cubic barium titanium oxide, 4.5 GPa by DFT (PBE) → cell volume per atom 12.7 A^3/atom [experiment: BaTiO3 (Pm-3m) at ambient pressure: volume 13.61 Å³/atom (diffraction)]
AuSiV6 in Pm-3 by MACE-MPA-0 (machine-learned potential) → cell volume per atom 13.7 A^3/atom
I2KTl in P-3m1 by DFT (PBE) → cell volume per atom 45.7 A^3/atom
ordered Ga0.5Al0.5N in P3m1 by PET-OMAD-S+D3(BJ) (machine-learned potential) → cell volume per atom 10.7 A^3/atom
Ag3BrCl2 in P-6m2 by MS2 → cell volume per atom 22.4 A^3/atom
TaMnC in I-4m2 by PET-OMat-S (machine-learned potential) (remark: not the ground state) → cell volume per atom 12.4 A^3/atom
MnCoPb in F-43m by MACE-MPA-0 (machine-learned potential) → cell volume per atom 20.2 A^3/atom
HfMgO6Sc2 in R-3, 3 GPa by r2SCAN+rVV10 → cell volume per atom 11.7 A^3/atom
GeNiPtSi in P21/m, uniaxial [010] strain of -1.5% by AM05 → cell volume per atom 14.0 A^3/atom
CaFeO6PbTa in F-43m by PET-OMat-S (machine-learned potential) → cell volume per atom 12.4 A^3/atom
GePd2Pt4Si2 in Immm, uniaxial [010] strain of +3% by DFT (PBE) → cell volume per atom 16.3 A^3/atom
1T-titanium diselenide in P-3m1 by rev-vdW-DF2 → cell volume per atom 21.4 A^3/atom [experiment: volume 21.80 Å³/atom (diffraction)]